Formula, Symmetry, Theory, Atomic volume [A^3/atom], observed
D019 WIr3, No. 194, optB88-vdW, 15, volume 14.35 Å³/atom (diffraction)